Computed values

PdCrF6 (P-1, No. 2) by r²SCAN+U => theoretical least direct gap 0.79 eV
Mg3ZnSe4 (P-43m) by HSE06 hybrid DFT => theoretical least direct gap 3.17 eV, density 3.69 g/cm³, energy above competing phases 14 meV/atom
fluorite CdF2 (Fm-3m) by HSE06 hybrid DFT => theoretical least direct gap 5.80 eV [experiment: smallest direct gap = 8.4 eV]
TlPt2Se3 (P-3m1, No. 164) by HSE06 hybrid DFT => theoretical least direct gap 1.12 eV
SrZnMoF7 (P2_1/c, No. 14) by HSE06 hybrid DFT => theoretical least direct gap 4.31 eV
HoWB4 (Pbam, No. 55) by HSE06 hybrid DFT (remark: 4f levels left out) => theoretical least direct gap 0.55 eV
Cs2HfO3 (Cmcm, No. 63) by HSE06 hybrid DFT => theoretical least direct gap 5.45 eV
Bi2NiO6 (P4_2/mnm, No. 136) by r²SCANh => theoretical least direct gap 0.47 eV, density 8.53 g/cm³, energy above competing phases 42 meV/atom
RbNaTiO3 (C2/c, No. 15) by HSE06 hybrid DFT => theoretical least direct gap 5.44 eV, theoretical band gap with spin-orbit coupling 5.38 eV, density 3.77 g/cm³, energy above competing phases -12 meV/atom
wurtzite-derived BeSiN2 by HSE06 hybrid DFT => theoretical least direct gap 6.67 eV
K2CuVS4 (Fddd, No. 70) by HSE06 hybrid DFT => theoretical least direct gap 2.52 eV
BeZnSn2As4 (I-4, No. 82) by HSE06 hybrid DFT => theoretical least direct gap 1.21 eV